Calculated properties

With PBE, we obtain for BiAs (R3m) (remark: without LO-TO splitting) a top zone-centre optical mode of 154 cm⁻¹.

With rVV10, we obtain for BaSnO2 (P4mm) a calculated smallest direct gap of 1.355 eV.

Measurements on unstrained C (diamond, Fd-3m) find a highest zone-centre phonon of 1333 cm⁻¹ (single crystal, confocal micro-Raman). Calculations on cubic diamond (C) ((111)-plane biaxial strain: -0.5%) with PBE (remark: without LO-TO splitting) yield a top zone-centre optical mode of 1311 cm⁻¹.

Experimentally, unstrained HfO2 (P21/c) has a volume of 11.53 Å³/atom (diffraction). Calculations on tetragonal HfO2 ((001)-plane biaxial strain: -1%) with PET-OMat-S (machine-learned potential) yield a V/N of 11.1 Å3/atom.

With PBE+D3, we obtain for Li2BaSrBr6 (P4/mmm) an average electron effective mass of 0.30 m0.

With SevenNet-l3i5 (machine-learned potential), we obtain for KLaHf2O6 (No. 38) (external pressure of 8 GPa) a V/N of 13.5 Å3/atom.

Calculations on ordered Sr0.5Ba0.5ZrO3 (No. 123) with GLLB-SC yield a calculated smallest direct gap of 6.263 eV.

Calculations on TiWO5 (Amm2) (+3% biaxial strain in the (010) plane) with PBE (remark: doubtful: the cell's symmetry or starting geometry may have kept it from a lower structure) yield an electronic density of states near the Fermi level (within about 0.2 eV) of 0.092 states/eV per atom.

With rev-vdW-DF2, we obtain for FeSbS2Te2 (No. 187) a crystallographic density Dx of 6.175 g/cc, a mean nearest-neighbour (NN) spacing of 2.782 Å, a lattice constant a of 3.265 Å, a unit-cell edge length c of 14.47 Å and a mean distance d_avg of the 6 nearest atoms from the Sb site of 3.265 Å.

With PBEsol, we obtain for ordered Hf0.25Zr0.25Ti0.5S2 (No. 21) (remark: without LO-TO splitting) a top zone-centre optical mode of 442 cm⁻¹.

Calculations on Mn2P2O7 (C2/m) (started as C2) with PBEsol (remark: not the ground state) yield a magnetic moment per atom of 0.91 μ_B/atom.

Calculations on SnMoSe4 (No. 187) (external pressure of 6 GPa) with rev-vdW-DF2 yield a V/N of 20.6 Å3/atom.

Calculations on Cr3FeSi4 (No. 146) ((0001) biaxial strain, ε∥ = +3.6%, ε⊥ = 0) with LDA yield a magnetic moment per atom of 0.00 μ_B/atom.

Calculations on Sn3S2Se (I4/mmm) with TPSS yield a V/N of 25.5 Å3/atom.

With revPBE, we obtain for Sb2TaOsO8 (No. 82) an electronic density of states near the Fermi level (within about 0.4 eV) of 0.243 states/eV per atom, a spin polarization near the Fermi level of -20.51 % and a highest spin magnetic moment among all atomic sites of 0.341 Bohr magnetons.

With PBE, we obtain for CuGe2N3 (No. 36) ((001)-plane biaxial strain: -2.4%) a V/N of 11.3 Å3/atom.

When LiCl (Fm-3m) is measured, the static permittivity is 11.95 (tabulated). With PBEsol, we obtain for rock-salt LiCl (No. 225) a static dielectric constant of 11.4.

With PBEsol, we obtain for GeSi2N4 (No. 6) (-1.6% [100] uniaxial strain) a lattice constant a of 7.639 Å, a b lattice parameter of 2.972 Å, a unit-cell edge length c of 7.780 Å, a crystallographic density Dx of 3.984 g/cc, a mean nearest-neighbour (NN) spacing of 1.751 Å and a shortest N–X distance (X in the first shell) of 1.723 Å.

Calculations on GaAlNP (No. 25) ((001)-plane biaxial strain: +2%) with PBEsol yield a calculated Eg of 0.00 eV.

In experiments on PbTiO3 (P4mm), the electronic permittivity is 6.25. In experiments on PbTiO3 (tetragonal, P4mm), the refractive index is 2.75 (at 589 nm). Calculations on PbTiO3 (No. 38) with PBEsol yield a lowest q = 0 optical phonon frequency ν_opt (minus sign if imaginary) of 53.98 cm⁻¹, an orientationally averaged electronic relative permittivity εr,∞ of 7.545 and a n∞ (orientational average) of 2.747.

With rVV10, we obtain for La2TiFeO6 (No. 123) (external pressure of 5 GPa) (remark: doubtful) a magnetic moment per atom of 0.02 μ_B/atom.

With PBE, we obtain for Mg2TiSiO6 (No. 146) (under uniaxial strain of +2.4% in the [11-20] direction, other dimensions fixed) a calculated smallest direct gap of 3.438 eV.

Calculations on Pb3TiF10 (No. 47) with LDA (remark: doubtful: it includes the strain energy of another functional's geometry) yield a heat of formation of -2.74 eV per atom.

Calculations on TiV (No. 187) with PBE yield an electronic density of states near the Fermi level (within about 0.2 eV) of 1.738 states/eV per atom and an average band velocity magnitude at EF of 2.477 10⁵ m/s.